Simulation summary

Calculations on La2GaNiB2N2 (P-4m2) with GGA-PBEsol yield a bulk modulus K of 154 GPa.
Calculations on Zr3Ga (Pm-3n) with r²SCAN yield a bulk modulus K of 105 GPa.
Calculations on Nb5Zn (P-62m) (in the Zr5Zn lattice) with r2SCAN+SOC yield a computed energy band gap of 0.0 eV.
With rev-vdW-DF2, we obtain for ScIrPtSn (I-4m2) a mean atomic volume of 17 A^3/atom.
Calculations on CuAg3 (Pm-3m) with PBEsol+SOC (remark: doubtful) yield an avg. Fermi velocity v_F of 9.762 10⁵ m/s.
Calculations on barium zirconium oxide (I4/mcm) ((001)-plane biaxial strain: -3%) with DSH yield a computed energy band gap of 6.1 eV. Experimentally, unstrained BaZrO3 (Pm-3m) has a band gap of 4.93 eV (powder, diffuse reflectance).
Calculations on Sc3NiCu2 (Cmmm) (under 6 GPa pressure) with GGA-PBEsol yield a density of states N(E) averaged over approximately E_F ± 0.2 eV of 0.667 states/eV per atom.
With HSEsol+SOC, we obtain for Ta10MoW (C2/m) a mean atomic volume of 17 A^3/atom.
With PET-OMAD-S (machine-learned potential), we obtain for LiO8 (Cm) (at 3 GPa) a lowest ω_opt(Γ) (< 0 if imaginary) of -58.13 1/cm.
Calculations on ditin trisulfide (C2/m) with TM yield a density of states N(E) averaged over approximately E_F ± 0.2 eV of 0.242 states/eV per atom.
Calculations on NaLi2Sb (R3m) (in the NaLi2As lattice) with GGA-PBEsol yield a nearest-neighbor distance averaged over all atoms of 2.658 Å and an average distance from the Sb site to its 10 nearest neighbors of 2.831 Å.
With GGA-PBEsol, we obtain for Mg6TiO8 (Fm-3m) a ΔE_f of -2.9 eV atom⁻¹.
Calculations on Rb2NaInI4 (P2/m) with HSE yield a computed energy band gap of 3.5 eV.
With SCAN, we obtain for wurtzite carborundum ([1-100] axis strained uniaxially by -1.6%) a computed energy band gap of 2.5 eV. Experiment gives unstrained SiC (2H, P63mc) a band gap of 3.3 eV (indirect).
Calculations on Zn2ZrTiN4 (P2/m) with HSE yield a mean interatomic distance between zinc and its 6 nearest neighbouring atoms of 2.250 Å.
With DFT-LDA, we obtain for hafnium zirconate (I-4m2) (under 5 GPa pressure) a computed direct band gap of 4.196 eV.